zinc blende boron monoarsenide; PET-OMat-S (machine-learned potential) (remark: without LO-TO splitting); highest-frequency Γ mode without LO–TO splitting 686 1/cm [lab value: highest zone-centre phonon = 698 cm⁻¹ (zinc blende, single crystal, 294 K, Raman spectroscopy)]
zirconium monosilicide (ZrSi) (Cmmm); WC (remark: without LO-TO splitting); highest-frequency Γ mode without LO–TO splitting 330 1/cm
zinc silicon nitride (ZnSiN₂) (P6̄m2); vdW-DF-cx (remark: without LO-TO splitting); highest-frequency Γ mode without LO–TO splitting 718 1/cm
ordered NaTa₀.₅Nb₀.₅O₃ (C2/c); MACE-MPA-0 (machine-learned potential) (remark: without LO-TO splitting); highest-frequency Γ mode without LO–TO splitting 724 1/cm
hexagonal gallium mononitride, -0.5% equibiaxial strain in (0001); PBEsol (remark: without LO-TO splitting); highest-frequency Γ mode without LO–TO splitting 682 1/cm [lab value: unstrained GaN (P63mc): highest zone-centre phonon = 692 cm⁻¹ (300 K, inelastic x-ray scattering)]
C15 NaAu₂, biaxially strained by -1.5% in the (001) plane, cell otherwise fixed; PBEsol (remark: without LO-TO splitting); highest-frequency Γ mode without LO–TO splitting 242 1/cm
rutile SnO2 (P42/mnm), +3% uniaxial strain along [001], other dimensions held; PBEsol (remark: without LO-TO splitting); highest-frequency Γ mode without LO–TO splitting 701 1/cm [lab value: unstrained SnO2 (rutile (cassiterite), P42/mnm): highest zone-centre phonon = 773 cm⁻¹ (Raman)]
Li3N (P6/mmm); LDA (remark: without LO-TO splitting); highest-frequency Γ mode without LO–TO splitting 712 1/cm
YSc2InN4 (P2/m), +4.5% shear strain between [100] and [010]; PBEsol (remark: without LO-TO splitting); highest-frequency Γ mode without LO–TO splitting 615 1/cm
YScCo2Ga10 (Pmmm); PET-OMat-S (machine-learned potential) (remark: without LO-TO splitting); highest-frequency Γ mode without LO–TO splitting 258 1/cm
chalcopyrite cadmium germanium diarsenide; PBEsol (remark: without LO-TO splitting); highest-frequency Γ mode without LO–TO splitting 258 1/cm [lab value: highest zone-centre phonon = 274 cm⁻¹ (at room temperature, by Raman scattering, on a slice of an ingot)]
Ca1 H4 Mg1 O4 (C2/m); LDA+U (remark: without LO-TO splitting); highest-frequency Γ mode without LO–TO splitting 3647 1/cm
Cd1 O3 S1 Zn3 (Pm); PET-OMat-S (machine-learned potential) (remark: without LO-TO splitting); highest-frequency Γ mode without LO–TO splitting 507 1/cm
I2 P1 Pb1 Y1 (P6̄m2); rVV10 (remark: without LO-TO splitting); highest-frequency Γ mode without LO–TO splitting 340 1/cm
rock salt chromium monocarbide; PBEsol (remark: without LO-TO splitting); highest-frequency Γ mode without LO–TO splitting 494 1/cm
Si2N2O (Cmc21); r2SCAN (remark: without LO-TO splitting); highest-frequency Γ mode without LO–TO splitting 1081 1/cm